Simulation summary

r2SCANh predicts that rhombohedral ordered Sn0.75Ge0.25S (No. 146) has a calculated band gap Eg of 2.07 eV. Experiment gives Sn0.75Ge0.25S (Pnma) a band gap of 1.27 eV (nanostructure, diffuse reflectance).
r2SCAN predicts that monoclinic Na3Li8Er3O10 (No. 15) (remark: 4f moments left out) has a magnetic moment of 0.00 μB/atom.
HSE06 predicts that π-erbium orthoborate (remark: 4f levels left out) has a calculated minimum direct energy gap of 7.48 eV.
r2SCAN+rVV10 gives Sn13Te10S3 (R3) (temperature: 300) a largest eigenvalue of κ_lat (r2SCAN, phonon BTE, T = 300 K) of 0.77 W/(m·K), a Tr(κL)/3 of the isotopically pure material at room temperature (BTE, r2SCAN functional) of 0.71 W/(m·K), a four-phonon scattering fraction for heat-carrying modes at room temperature from the Boltzmann transport equation with r2SCAN of 17.8 %, a phonon mean free path at 50% cumulative lattice thermal conductivity at room temperature (BTE, r2SCAN) of 11.9 nm, a lattice contribution to the thermal conductivity along a at room temperature (Boltzmann transport, r2SCAN functional) of 0.77 W/(m·K) and a r2SCAN lattice thermal conductivity κL in the b direction at room temperature from the phonon Boltzmann equation of 0.77 W/(m·K).
r2SCAN gives orthorhombic NaCu3O2 (No. 72) a crystal density of 5.35 g/cc and a cohesion energy of 3.85 eV/atom.
r2SCAN gives orthorhombic WSiO5 (No. 62) a magnetic moment of 0.00 μB/atom.
r2SCAN predicts that orthorhombic HfNb8Cd9 (No. 38) has a magnetic moment of 0.00 μB/atom.
r2SCAN with the gap of HSE06, with independent particles gives triclinic Tl2AgBrCl2 (No. 1) a film k at 193 nm of 1.40 and a real part of the film's complex refractive index at 193 nm of 2.35.
HSE06 gives monoclinic barium pyrocarbonate (No. 7) a magnetic moment of 0.00 μB/atom.
r2SCAN predicts that the orthorhombic MgThSe3(130) surface (No. 63) has a surface energy of 0.56 J/m².
G0W0 from r2SCAN (with r2SCAN's spin-orbit coupling added) gives orthorhombic magnesium orthostannate (No. 65) a calculated min. direct gap (G0W0, incl. SOC) of 6.15 eV and a calculated difference between the direct and fundamental band gaps (G0W0+SOC) of 0.38 eV.
r2SCAN predicts that Bi2FeScO6 (P21) has an e33,max of 4.00 C/m2, a largest d33 over all crystal orientations of 80.9 pC/N, a largest shear piezoelectric strain constant of 79.7 pC/N, a piezoelectric d coefficient for hydrostatic loading of 50.5 pC/N, a minimum principal piezoelectric strain coefficient for a field along the polar axis of -25.7 pC/N and a largest thin-film transverse piezoelectric coefficient e31,f of 3.32 C/m2.